crystal & symmetry & case & expt. & method & cell volume per atom [Å³/atom] \\
\hline
1T-TaS2 & P-3m1 & - & TaS2 (Fmm2): volume 35.06 Å³/atom (diffraction) & sX-LDA & 18.4 \\
MgTiGa$_2$ & P4/mmm, tetragonal & - & - & AM05 & 15.9 \\
Li$_2$ThGeS$_4$ & P2/m, monoclinic & - & - & PBEsol & 20.1 \\
KLuIn$_2$Br$_6$ & R3, rhombohedral & - & - & PBEsol & 36.2 \\
Sc$_2$Mn$_3$Sn & C2/m, monoclinic & - & - & r2SCAN & 18.5 \\
NbV$_3$CN$_3$ & P3m1, trigonal & - & - & r²SCAN+D3(BJ)-ATM & 9.2 \\
ScMoC$_2$ & P6$_3$/mmc, hexagonal & - & - & PET-MAD-S 1.6 (machine-learned potential) & 11.1 \\
ScSbO$_4$ & P2$_1$/c, monoclinic & - & - & PET-MAD-S 1.6+D3(BJ) (machine-learned potential) & 11.7 \\
zirconium nitride bromide & P4/nmm, tetragonal & - & ZrNBr (Pmmn): volume 21.37 Å³/atom (diffraction) & r2SCAN & 20.1 \\
NaBaAs & F$\bar{4}$3m, cubic & - & - & PBEsol+D3(BJ) & 32.4 \\
zinc-blende cadmium sulfide & F$\bar{4}$3m, cubic & +1% uniaxial deformation along [110] & unstrained CdS (F-43m): volume 24.81 Å³/atom (diffraction) & PET-OMAD-S (machine-learned potential) & 24.8 \\
CaMgO2 & P4/nmm & - & - & vdW-DF3-opt2 & 12.7 \\
ZnNbCu4 & F-43m & - & - & PBEsol & 12.8 \\
PdTe$_5$ & P$\bar{1}$, triclinic & - & - & BEEF-vdW & 30.3 \\
In4Sb3Bi & P-43m & +4.5% biaxial strain in the (001) plane & - & PBEsol & 36.7 \\
Bi2Sb2S2TeSe3 & Cm & - & - & rVV10 & 29.2 \\
YIr4In & F-43m & - & - & GAM & 17.8 \\
WN2 & Fd-3m & - & WN2 (R-3m): volume 13.18 Å³/atom (diffraction) & PET-OMAD-S (machine-learned potential) & 25.9 \\
Ta3Ru & Fm-3m & - & - & PET-OMAD-S (machine-learned potential) & 16.4 \\
BaCd$_2$ & Fd$\bar{3}$m, cubic & - & - & LAK & 33.8 \\
In4Al2AsPSb4 & C2 & - & - & r2SCAN & 30.2 \\
Zr$_3$C$_2$Si & P6$_3$/mmc, hexagonal & - & - & WC & 14.9 \\
B3 aluminum antimonide & - & -0.75% (110) biaxial strain & unstrained AlSb (F-43m): volume 28.86 Å³/atom (diffraction) & PET-OMAD-S (machine-learned potential) & 28.8 \\
Sc$_2$NS & R3m, rhombohedral & - & - & PET-OMat-S (machine-learned potential) & 14.6 \\